{"formula": "β-cristobalite SiO2", "sg": "I-42d", "case": "Br on the O site (Br(O)), 1 in 16", "experiment": "undoped SiO2 (phase not stated): band gap = 9.0 eV (indirect)", "xc": "HISS", "calculated largest energy gap near the Fermi level [eV]": 4.119, "calculated HOMO-LUMO energy gap ΔE_HL [eV]": 2.337, "net magnetic moment of the simulation cell (spin only) [μ_B]": 1, "largest atomic spin magnetic moment [μ_B]": 0.088}
{"formula": "monoclinic Ba2ZnO3", "sg": "C2/c", "case": "Cs on the Ba site (Cs(Ba)) (site 1 of 2), 1 in 8", "xc": "DFT-PBEsol", "calculated largest energy gap near the Fermi level [eV]": 2.954, "calculated HOMO-LUMO energy gap ΔE_HL [eV]": 0.000}
{"formula": "monoclinic In2GaAl5N8", "sg": "Cm", "case": "neutral Ga self-interstitial (Ga(i)), 32-atom cell", "xc": "DFT-HSE06", "remark": "doubtful", "calculated largest energy gap near the Fermi level [eV]": 1.446, "net magnetic moment of the simulation cell (spin only) [μ_B]": 0.000, "largest atomic spin magnetic moment [μ_B]": 0.000}
{"formula": "rhombohedral ZrSHCl", "sg": "R3m", "case": "neutral Cl self-interstitial (Cl(i)), 28-atom cell", "xc": "HSE06+D3(BJ)", "calculated largest energy gap near the Fermi level [eV]": 2.759, "calculated HOMO-LUMO energy gap ΔE_HL [eV]": 0.000}
{"formula": "chalcopyrite AgGaSe2", "case": "Ge on the Se site (Ge(Se)), 25% Ge", "experiment": "undoped AgGaSe2 (I-42d): band gap = 1.8 eV", "xc": "DFT-HSE06", "calculated largest energy gap near the Fermi level [eV]": 0.795, "calculated HOMO-LUMO energy gap ΔE_HL [eV]": 0.795}
{"formula": "orthorhombic Ca4SeTe3", "sg": "Cmmm", "xc": "DFT-r2SCAN", "calculated largest energy gap near the Fermi level [eV]": 1.940, "calculated HOMO-LUMO energy gap ΔE_HL [eV]": 1.940}
{"formula": "Sr2PtH4", "sg": "I4/mmm", "case": "Ag substituting for Pt, 1 in 5", "xc": "DFT-HSE06", "calculated largest energy gap near the Fermi level [eV]": 1.555, "calculated HOMO-LUMO energy gap ΔE_HL [eV]": 0.000}
{"formula": "trigonal Li2CrO2F", "sg": "P-3m1", "xc": "DD-r2SCANH", "remark": "not the ground state", "calculated largest energy gap near the Fermi level [eV]": 5.909, "calculated HOMO-LUMO energy gap ΔE_HL [eV]": 5.909, "largest atomic spin magnetic moment [μ_B]": 2.889}
{"formula": "fergusonite LuTaO4", "sg": "C2/c", "xc": "BEEF-vdW", "calculated largest energy gap near the Fermi level [eV]": 4.220, "calculated HOMO-LUMO energy gap ΔE_HL [eV]": 4.220}
{"formula": "rhombohedral CsLaTe2", "sg": "R3m", "xc": "DFT-HSE06", "calculated largest energy gap near the Fermi level [eV]": 2.502, "calculated HOMO-LUMO energy gap ΔE_HL [eV]": 2.502}
{"formula": "rhombohedral KAcSeTe", "sg": "R3m", "case": "I on the Se site (I(Se)), 1 in 7", "xc": "SOGGA11", "calculated largest energy gap near the Fermi level [eV]": 2.501, "calculated HOMO-LUMO energy gap ΔE_HL [eV]": 0.000}
{"formula": "K2YScTe4", "sg": "P2/m", "case": "neutral Y vacancy, 32-atom cell", "xc": "DFT-r2SCAN", "remark": "doubtful: the moment doesn't fit the electron count, so bands are partly filled on this k-mesh", "calculated largest energy gap near the Fermi level [eV]": 1.284, "calculated HOMO-LUMO energy gap ΔE_HL [eV]": 0.000}
{"formula": "monoclinic Cu2Al2STe3", "sg": "C2", "xc": "r2SCAN+rVV10+SOC", "calculated largest energy gap near the Fermi level [eV]": 1.334, "calculated HOMO-LUMO energy gap ΔE_HL [eV]": 1.334}
{"formula": "BeZnGe2N4", "sg": "I-4", "xc": "DFT-r2SCAN", "calculated largest energy gap near the Fermi level [eV]": 2.905, "calculated HOMO-LUMO energy gap ΔE_HL [eV]": 2.905}
{"formula": "YVO4", "sg": "I41/amd", "case": "As substituting for O, 1 in 24", "experiment": "undoped YVO4 (zircon, I41/amd): band gap = 3.8 eV (single crystal, optical absorption and reflectance)", "xc": "DFT-HSE06", "remark": "doubtful", "calculated largest energy gap near the Fermi level [eV]": 1.321}
{"formula": "monoclinic Mg4Cd4S2AsTe5", "sg": "C2", "case": "far pair", "xc": "DFT-HSE06", "calculated largest energy gap near the Fermi level [eV]": 1.057, "calculated HOMO-LUMO energy gap ΔE_HL [eV]": 0.514, "net magnetic moment of the simulation cell (spin only) [μ_B]": 2, "largest atomic spin magnetic moment [μ_B]": 0.335}
{"formula": "trigonal BaInSnH", "sg": "P3m1", "xc": "WC", "calculated largest energy gap near the Fermi level [eV]": 0.267, "calculated HOMO-LUMO energy gap ΔE_HL [eV]": 0.267}
{"formula": "rhombohedral CsScS2", "sg": "R3m", "case": "P on the S site (P(S)) (site 2 of 2), 1 in 14", "xc": "RS-DDH", "remark": "doubtful", "calculated largest energy gap near the Fermi level [eV]": 1.342}
{"formula": "monoclinic SnGe3Se8", "sg": "C2", "case": "Si on the Ge site (Si(Ge)) (site 2 of 2), 16.7% Si", "xc": "TPSSh", "calculated largest energy gap near the Fermi level [eV]": 2.457, "calculated HOMO-LUMO energy gap ΔE_HL [eV]": 2.457}
{"formula": "tetragonal EuHBr", "sg": "P4/nmm", "xc": "HISS", "calculated largest energy gap near the Fermi level [eV]": 2.843, "calculated HOMO-LUMO energy gap ΔE_HL [eV]": 2.843, "largest atomic spin magnetic moment [μ_B]": 6.829}
{"formula": "tetragonal Hg2SiTe4", "sg": "I-4", "case": "Cd on the Hg site (Cd(Hg)) (site 2 of 2), 1 in 10", "xc": "DD-r2SCANH", "calculated largest energy gap near the Fermi level [eV]": 1.318, "calculated HOMO-LUMO energy gap ΔE_HL [eV]": 1.318}
{"formula": "rhombohedral RbAuF6", "sg": "R-3", "case": "neutral F vacancy (V(F)), 24-atom cell", "xc": "HSEsol", "calculated largest energy gap near the Fermi level [eV]": 3.019, "calculated HOMO-LUMO energy gap ΔE_HL [eV]": 3.019, "net magnetic moment of the simulation cell (spin only) [μ_B]": 1, "largest atomic spin magnetic moment [μ_B]": 0.461}
{"formula": "orthorhombic MgCd3Te4", "sg": "Pmm2", "xc": "DFT-r2SCAN", "calculated largest energy gap near the Fermi level [eV]": 1.574, "calculated HOMO-LUMO energy gap ΔE_HL [eV]": 1.574}
{"formula": "orthorhombic Al8P5Sb3", "sg": "Amm2", "case": "Si on the P site (Si(P)) (site 1 of 4), 1 in 20", "xc": "DFT (LDA)", "calculated largest energy gap near the Fermi level [eV]": 0.614, "calculated HOMO-LUMO energy gap ΔE_HL [eV]": 0.000}